La2YO3 in P-3m1, #164, point defect Y_La[0], 24-atom supercell by r2SCAN -> density of states N(E) averaged over approximately EF ± 0.4 eV 0.396 states/eV per atom
ordered Hg0.5Zn0.5Se in I-42d, #122 by MACE-MPA-0 (machine-learned potential) -> incompressibility 47 GPa
Pb4Sn3S4Se3 in Cm, #8, point defect v_S[0] (site 4 of 4), relative to the pure elements, supercell of 42 atoms by r2SCAN+SOC (remark: doubtful: it includes the strain energy of another functional's geometry) -> defect formation energy 2.2 eV
orthorhombic V2O5(100) slab in Pmmn, #59, 3.5 Å slab by HSE06 -> calculated direct band gap 4.598 eV [experiment: bulk V2O5 (Pmmn): smallest direct gap = 2.3 eV (powder, diffuse reflectance)]
ordered SrNa2Se0.5S1.5 in Cm, #8 by PBEsol+D3(BJ) (remark: doubtful: it includes the strain energy of another functional's geometry) -> E_f -1.7 eV per atom
Ba5AgZn4 in P4/mmm by PBEsol -> elastic stiffness c33 41.41 GPa, elastic stiffness c44 17.56 GPa, Poisson's ratio νH in the Hill approximation 0.234, longitudinal wave velocity of the polycrystalline aggregate 2.912 km s⁻¹, shear sound speed (polycrystalline) 1.716 km s⁻¹, Debye temperature from elastic wave velocities 178.6 K
GaAlSeS in P3m1 by r2SCAN+D3(BJ) -> calculated direct band gap 2.322 eV
CaF2 in Fm-3m by HSE06 -> calculated largest energy gap near the Fermi level 9.450 eV, calculated energy separation between the highest filled and lowest empty states 9.450 eV [experiment: band gap = 12.0 eV]
ordered ReS0.5Se0.5Te in P-1, #2, nanosheet, N = 2 layers by HSE06+D3(BJ) -> me* 1.57 m₀
Mg3SSe2(100) slab in Immm, #71, 7.6 Å slab by LDA -> ionization potential 5.4 eV
CaIrFeGe2 in I-4m2, Sc substituting for Ca, 1 in 5 by r2SCAN+rVV10 -> density of states N(E) averaged over approximately EF ± 0.4 eV 0.589 states/eV per atom, electron spin polarization in an energy window around EF -10.89 %, M_tot per cell 14.43 Bohr magnetons, largest local magnetic moment (spin contribution) 2.867 Bohr magnetons
HfCo2B2 in I4/mmm, #139, point defect C_B, substituted fraction x = 1/10 by PBEsol -> density of states N(E) averaged over approximately EF ± 0.4 eV 0.464 states/eV per atom
Sn6B3O9Br2Cl in R3, #146 by r2SCAN -> me* 0.88 m₀
Ti2W2CN in I-4m2 by PBEsol -> E_f -0.7 eV per atom
C15 TiCo2, point defect Ge_Co, substituted fraction x = 1/16 by optB86b-vdW -> density of states N(E) averaged over approximately EF ± 0.4 eV 1.388 states/eV per atom
Ca2Ga2O5 in Ima2, #46 by r2SCAN -> mean atomic volume 12 A^3/atom
Ga4AlBN4Sb2 in Cm, #8 by r2SCAN+SOC -> density of states N(E) averaged over approximately EF ± 0.4 eV 0.135 states/eV per atom
CrWB8 in Pmmm by MACE-MPA-0 (machine-learned potential) -> shear sound speed (polycrystalline) 5.702 km s⁻¹, Debye temperature from elastic wave velocities 934.6 K
Ti2PdCu2(110) slab in P4/nmm, #129, 6.7 Å slab by r2SCAN -> density of states N(E) averaged over approximately EF ± 0.2 eV 0.765 states/eV per atom
RbLiRuF6(11-20) slab in P312, #149, 7.9 Å slab by PBEsol -> largest local magnetic moment (spin contribution) 2.201 Bohr magnetons
SrCd2Ge2 in I4/mmm, (100) surface, 4.5 Å film by HSE06 -> density of states N(E) averaged over approximately EF ± 0.2 eV 0.290 states/eV per atom
Pt5Ni, (010)-oriented slab, approximately 12 Å thick by optB86b-vdW -> work function Φ 5.8 eV
Ga3NPAs(100) slab in Imm2, #44, 3.7 Å slab by HSE06 -> calculated bandgap energy 1.4 eV
Nb in P63/mmc by r2SCAN -> density of states N(E) averaged over approximately EF ± 0.4 eV 0.807 states/eV per atom
MgPtAs(110) slab in F-43m, #216, 12.8 Å slab by PBEsol -> work function Φ 4.2 eV
TaRu3Co2Al4 in Amm2, (010) surface, 4.2 Å film by r2SCAN -> calculated bandgap energy 0.0 eV
Rh4CuZnGa2 in P4/mmm, #123, point defect Zn_Rh[0], 32-atom supercell by r2SCAN -> density of states N(E) averaged over approximately EF ± 0.4 eV 0.466 states/eV per atom
CrFeNi6 in P4/mmm, Pt substituting for Ni (next to 2 Cr, 2 Fe and 8 Ni), 1 in 24 by PET-OMat-S (machine-learned potential) -> substitutional energy -0.3 eV
Sr2Ag2SeTeF2 in P4mm, #99, point defect Y_Sr (site 1 of 2), substituted fraction x = 1/8 by HSE06 (remark: doubtful: the k-mesh, or the interpolation on it, may be too coarse) -> calculated largest energy gap near the Fermi level 1.685 eV
Ag3In in P6_3/mmc, #194, point defect Pb_In, substituted fraction x = 1/6 by r2SCAN -> density of states N(E) averaged over approximately EF ± 0.4 eV 0.304 states/eV per atom
Ni2CuSn4(10-11) slab in R-3m, #166, 10.7 Å slab by r2SCAN -> work function Φ 4.5 eV
Ta2WB2(100) slab in P4/mbm, #127, 9.1 Å slab by HSE06 (remark: doubtful: it includes the strain energy of another functional's geometry) -> E_surf 4.1 J/m^2